Simulation summary

Compound, Symmetry, System, Functional, Remark, Result, measured
Bi3SbS6, -, sheet, DFT-PBE, -, mean nearest-neighbor separation 2.722 Å; thickness between the outermost atoms 6.617 Å; length of lattice vector a 4.016 Å; lattice constant b 7.005 Å; mean distance between the S site and its first-shell neighbors 2.859 Å, -
RuAg, P4/mmm, -, DFT-PBEsol, -, formation enthalpy 0.66 eV per atom, -
TaSbSe5, I4mm, -, AM05, -, DOS near EF (about ±0.2 eV) 0.451 states/eV per atom, -
scheelite hafnium germanate, -, P = 5 GPa, optB88-vdW, -, theoretical band gap 4.55 eV, -
RuSi2, Fm-3m, cell parameters taken from CoSi2, DFT-PBE, -, lowest optical-branch frequency at the BZ center (negative for an imaginary mode) 378.0 cm-1, -
Cd3SnS4, Cmmm, -, PET-OMat-S (machine-learned potential), -, formation enthalpy -0.48 eV per atom, -
WMo, Cmmm, +0.5% uniaxial strain along [001], DFT-PBE, -, V/N 16.1 Å^3/atom, -
TiReS4, -, sheet, PW91, -, DOS near EF (about ±0.2 eV) 0.294 states/eV per atom, -
Ag2Se (disilver selenide), Fm-3m, +1.2% (001) biaxial strain, PBE+D3(BJ), -, V/N 21.1 Å^3/atom, unstrained Ag2Se (P212121): volume = 19.80 Å³/atom (diffraction)
CdSnO3 (cadmium metastannate), C2/m, -2.4% (100) biaxial strain, DFT-PBEsol, -, electron effective mass 0.18 mₑ, -
GaAlSb2, Cm, "+3% [010] uniaxial strain, lateral dimensions fixed", DFT-PBE, -, theoretical direct band gap 0.165 eV, -
Ag5CuSn2, Pmm2, -, DFT-PBE, -, V/N 18.7 Å^3/atom, -
CsRb3H4, Pm-3m, -0.75% uniaxial strain along [110], DFT-PBE, -, strain energy 0.186 meV per atom; uniaxial stress σ (positive in tension) -0.142 GPa, -
TaSe2 (tantalum(IV) selenide), -, sheet, DFT-PBE, -, length of lattice vector a 3.470 Å; mean nearest-neighbor separation 2.613 Å; thickness between the outermost atoms 3.356 Å, -
PbCdSeTe, R3m, -, DFT (r2SCAN), -, V/N 28.7 Å^3/atom, -
MgCdTe2, R3m, +1.5% (0001) biaxial strain, DFT-PBEsol, -, lowest optical-branch frequency at the BZ center (negative for an imaginary mode) 32.59 cm-1, -
TiIr3O8, C2/m, -, DFT-PBEsol, -, length of lattice vector a 9.039 Å; lattice constant b 6.189 Å; unit cell dimension c 4.532 Å; volumetric mass density 9.858 g/cm^3; mean nearest-neighbor separation 1.959 Å; β (conventional cell) 90.31 degrees, -
LaAlH6, R-3m, -0.5% biaxial strain in the (0001) plane, GW (G₀W₀@PBE), -, theoretical band gap 3.82 eV, -
FePdB2, Amm2, -1.2% biaxial strain in the (001) plane, DFT-PBE, -, total magnetic moment per atom 0.37 μB/atom, -
HfSe2 (hafnium(IV) selenide), -, "sheet, cell parameters taken from HfS2", DFT-PBE, -, IP 5.20 eV, -
δ-AuSn, P63/mmc, +2% (10-10) biaxial strain, DFT-PBEsol, -, V/N 22.8 Å^3/atom, unstrained AuSn (P63/mmc): volume = 22.35 Å³/atom (diffraction)
Sc4AlN5, I4/mmm, -, SevenNet-l3i5 (machine-learned potential), -, isotropic shear modulus μ (Hill approximation) 139.0 GPa; isotropic Young's modulus in the Voigt–Reuss–Hill (VRH) scheme 341.0 GPa; C11 399.8 GPa; C12 103.8 GPa; C13 122.3 GPa; C33 372.6 GPa, -
GeBi3SbTe7, P3m1, -1.2% biaxial strain in the (0001) plane, r2SCAN+rVV10, -, perpendicular strain ε⊥ along the (0001) normal 1.295 %, -
GaTe (gallium monotelluride), -, "sheet, +1.5% equibiaxial in-plane strain", DFT-PBEsol, -, lowest optical-branch frequency at the BZ center (negative for an imaginary mode) 40.19 cm-1, -
Li6SiWTe8, P-42m, -0.8% (001) biaxial strain, DFT-PBE, -, perpendicular strain ε⊥ along the (001) normal 0.211 %, -
SnGeN2, Ima2, -, RPBE+D3, doubtful: the differences between the cells may be largely numerical noise or rounding, electron effective mass 0.27 mₑ, -
CsRb, P4/mmm, +3% (100) biaxial strain, DFT (r2SCAN), -, DOS near EF (about ±0.2 eV) 0.896 states/eV per atom; Fermi-surface average of vF 5.143 10⁵ m/s, -
ZrSi5C3Ge3, P3m1, -, PET-OMAD-S (machine-learned potential), -, V/N 16.1 Å^3/atom, -
WMoO6, Cmmm, P = 15 GPa, DFT (r2SCAN), -, theoretical direct band gap 0.611 eV, -
TaCrN2, P-3m1, -, PW91, -, DOS near EF (about ±0.2 eV) 0.622 states/eV per atom; Fermi-surface average of vF 2.854 10⁵ m/s; spin polarization around the Fermi energy 8.52 %; maximum spin magnetic moment on a single atom 1.562 μ_B, -
HfZrTaN3, P3m1, -, r2SCAN+SOC, -, DOS near EF (about ±0.4 eV) 0.347 states/eV per atom, -
CdSnSi2O6, C2/c, +1.2% biaxial strain in the (001) plane, DFT (r2SCAN), -, longest Cd bond length in the first coordination shell 2.467 Å; perpendicular strain ε⊥ along the (001) normal -0.666 %, -